Simulation summary

PBE+D3(BJ) gives monoclinic Bi₃SbTe₆ (Pm, #6) a heat of formation of -0.20 eV/atom.
HSE06 gives the (11-20) surface of rhombohedral NaBiS₂ (R-3m, #166) (film thickness 6.1 Å) a calculated band gap of 0.96 eV. Measurements on NaBiS2 (alloy, Fm-3m) find a band gap of 1.4 eV (nanostructure, optical absorption).